First-principles data

According to HSE12s+SOC, trigonal VCo4Si5 in P3m1, no. 156 has a theoretical band-gap energy of 0.00 eV.
At the HSE level, orthorhombic Cu2ZnGaTe4 in Aem2, no. 39 shows a theoretical band-gap energy of 0.00 eV.
According to HSE, tetragonal Nb7Mo in P4/mmm, no. 123 (+1.5% biaxial strain in the (110) plane) has a theoretical band-gap energy of 0.00 eV.
According to vdW-DF2, La2NiCu in Amm2 has a theoretical band-gap energy of 0.00 eV.
According to r2SCANh, Hf2SnS4Se2 in P3m1 (+1.5% biaxial strain in the (0001) plane, other dimensions held) has a theoretical band-gap energy of 1.53 eV.
At the MN12-SX level, orthorhombic SO3 in Ama2, no. 40 shows a theoretical band-gap energy of 7.51 eV.
At the vdW-DF-C09 level, Sn3Hg3Se2Te4 in C2/m (C2/m order with 50% unlike pairs) shows a theoretical band-gap energy of 0.00 eV.
Experimentally, unstrained BaCrO4 (Pnma) has a band gap of 2.6 eV. At the TM level, tetragonal BaCrO4 in I41/a, no. 88 (-1% uniaxial strain along [100]) shows a theoretical band-gap energy of 2.56 eV.
Experimentally, SnSe (orthorhombic GeS type, Pnma) has a band gap of 0.9 eV. According to GGA-PBEsol, NaCl-type SnSe has a theoretical band-gap energy of 0.00 eV.
According to TASK, trigonal Ga7AlTe3Se5 in P3m1, no. 156 (-1.5% biaxial strain in the (0001) plane) has a theoretical band-gap energy of 1.43 eV.
As measured, unstrained AlAs (zincblende, F-43m) has a band gap of 2.15 eV (298 K). At the r²SCAN level, NiAs-type AlAs in P63/mmc (+1% uniaxial strain along [0001]) shows a theoretical band-gap energy of 0.00 eV.
According to HSE, tetragonal Zn2SnSiAs4 in I-4, no. 82 has a theoretical band-gap energy of 1.37 eV.